DFT results

According to DFT-PBE, a sheet of HfSnSe3S has an enthalpy of formation of -0.8 eV/atom.

According to DFT (LDA), the (11-20) surface of ScZnAlO4 (R3m) (6.4 Å film) has an E_vac − E_VBM of 6.4 eV.

According to DFT-PBEsol, Bi on the S site (site 2 of 2) in rhombohedral Zn₂SSe (No. 160) (1 out of 8) has a substitution energy E_sub of 3.4 eV.

According to PET-OMAD-S+D3(BJ) (machine-learned potential), orthorhombic silver orthothiophosphate (No. 31) has a mean atomic volume of 20 Å3/atom. When it is measured, the volume is 21.32 Å³/atom (diffraction).

According to DFT (LDA), In on the Pb site in orthorhombic ScPb₂TaO₆ (No. 38) (1 out of 6) (remark: doubtful: it includes the strain energy of another functional's geometry) has a substitution energy E_sub of 1.3 eV.

At the DFT-PBE level, a neutral As interstitial in B2AlAsSb2 (P3m1) (24-atom cell, from the pure elements) (remark: doubtful: it includes the strain energy of another functional's geometry) shows an E_f of 4.0 eV.

According to Stillinger-Weber (force field), trigonal Zn₆Se₂STe₃ (No. 157) has a K0 of 84 GPa.

According to DFT (LDA), the orthorhombic Ge₂Si (100) surface (No. 74) (4.0 Å slab, dangling bonds saturated with H) has an E_vac − E_VBM of 4.8 eV.

At the DFT (LDA) level, Cd on the Al site (next to 7 Al and 5 Ti) in orthorhombic titanium monoaluminide (No. 47) (1 out of 12) shows a density of states N(E) averaged over approximately EF ± 0.4 eV of 0.972 states/eV per atom.

At the DFT-PBEsol level, N on the O site (site 6 of 8) in triclinic silicon(IV) oxide (No. 1) (1 out of 16) shows a lattice constant a of 4.921 angstrom, a b-axis length of 7.095 angstrom, a cell length c of 7.100 angstrom, an average of the 2 shortest interatomic distances from the doping site of 1.724 angstrom and a relative change in volume per atom of 0.317 %.

At the HSE06@PBE level, the trigonal Ga₃AlN₄ (11-20) surface (No. 156) (7.9 Å thick film) shows a CBM depth below vacuum of 3.4 eV.

At the DFT-PBE level, the cubic boron monoarsenide (110) surface (No. 216) (20.4 Å thick film) shows an E_vac − E_VBM of 5.1 eV.

At the DFT-PBE level, Cd2AlCr3S8 (R-3m) shows a Hill shear modulus of 33.17 GPa, a Young's modulus E in the Hill approximation of 87.60 GPa, a maximum zone-centre phonon frequency ω_max of the modelled cell of 386.1 cm^-1, a highest spin moment of any atom of 2.709 μB, an E_mix (ref. CdCr₂S₄ and CdAl₂S₄, both Fd-3m) of -2.285 meV atom⁻¹ and a Hill-averaged Poisson ratio of 0.321.

At the DFT-PBE level, the (100) surface of PdNiGe2 (Pmn21) (7.1 Å film) shows a mean nearest-neighbour (NN) spacing of 2.395 angstrom, a film thickness measured between the outermost atomic centers of 5.259 angstrom and a smallest interatomic separation of 2.317 angstrom.

According to DFT-PBEsol, the (001) surface of marcasite FeTe2 (Pnnm) (11.5 Å film) (remark: doubtful) has a mean nearest-neighbour (NN) spacing of 2.445 angstrom, a film thickness measured between the outermost atomic centers of 9.662 angstrom and a smallest interatomic separation of 2.376 angstrom.

According to DFT-PBE, a neutral Ba vacancy defect (site 1 of 2) in tetragonal Ba₃CaF₄Cl₄ (No. 107) (24-atom cell, chemical potentials of the pure elements) has an E_f of 8.8 eV.

At the DFT-PBE level, trigonal B₆AsP₂Sb₃ (No. 157) shows a longitudinal sound speed in the polycrystalline material of 7.111 km/s, a transverse acoustic velocity vT in polycrystalline form of 4.537 km/s and a ΘD (elastic) of 597.4 K.

According to DFT-PBEsol, the ilmenite magnesium metastannate (0001) surface (14.1 Å thick film) has a surface energy γ of 1.0 J m⁻².

According to DFT (r2SCAN), a neutral Se vacancy (next to 3 Nb) in NbWSe4 (P-6m2) (24-atom cell, from the pure elements) (remark: doubtful: it includes the strain energy of another functional's geometry) has an E_f of 2.2 eV.

According to DFT-PBEsol, a slab cut parallel to the (0001) plane of AuAg₃ (approx. thickness 7 Å, Pt instead of the outermost Ag) (remark: doubtful) has a density of states N(E) averaged over approximately EF ± 0.2 eV of 0.802 states/eV per atom.

According to DFT-PBEsol, a sheet of Hf3S4Se2 has a lattice constant a of 3.641 angstrom, a b-axis length of 18.90 angstrom and a vertical distance between the top and bottom atoms of 3.227 angstrom.

At the DFT-PBEsol level, the tetragonal ZrTiN₂ (110) surface (No. 123) (4.4 Å thick film) shows a work function φ of 2.5 eV.

At the PET-OMat-S (machine-learned potential) level, hexagonal Cs₃NbAl₂C₃ (No. 189) shows a mean atomic volume of 23 Å3/atom.

According to DFT (r2SCAN), the trigonal In₆PN₅ (10-10) surface (No. 157) (5.5 Å thick film) has a theoretical smallest valence-to-conduction band gap at the same k-point of 0.964 eV.

According to HSE06@PBE, a 2D sheet of rhombohedral dibismuth triselenide (3 monolayers) has a theoretical Eg of 0.9 eV. In experiments on Bi2Se3 (tetradymite-type, 6 quintuple layers, R-3m), the optical gap is 0.5 eV (few layers, film, 6 layers, optical absorption).

At the GFN1-xTB (tight binding) level, Br on the Se site (site 5 of 8) in trigonal TaWMo₂Se₈ (No. 156) (1 out of 24) shows a density of states N(E) averaged over approximately EF ± 0.4 eV of 0.218 states/eV per atom.

At the bond-order (force field) level, the monoclinic CdZnTe₂ (010) surface (No. 8) (11.1 Å thick film) shows a surface energy γ of 0.6 J m⁻².

According to DFT-PBEsol, Cd on the Ga site in trigonal gallium monoarsenide (No. 156) (1 out of 18) has a theoretical electronic gap between occupied and empty levels of 0.000 eV.

At the DFT-PBEsol level, rock-salt scandium monophosphide (No. 225) shows a lattice constant a of 5.253 angstrom. In the lab, it shows a = 5.312 Å (NaCl type).

According to PET-OMAD-S (machine-learned potential), Ga2Al3As2SbP2 (Cm) has a Hill shear modulus of 36.68 GPa, a Young's modulus E in the Hill approximation of 93.07 GPa, a maximum zone-centre phonon frequency ω_max of the modelled cell of 420.4 cm^-1 and an E_mix (ref. Ga₂Al₃As₂Sb₃ and Ga₂Al₃As₂P₃, both Cm) of 17.75 meV atom⁻¹.

At the DFT (LDA) level, Ag on the Ge site in rhombohedral GST-124 (No. 160) (1 out of 4) shows a substitution energy E_sub of 0.2 eV.

According to hybrid DFT (HSE06), the cubic ThPdSn (110) surface (No. 216) (9.5 Å thick film) has a theoretical smallest valence-to-conduction band gap at the same k-point of 0.475 eV.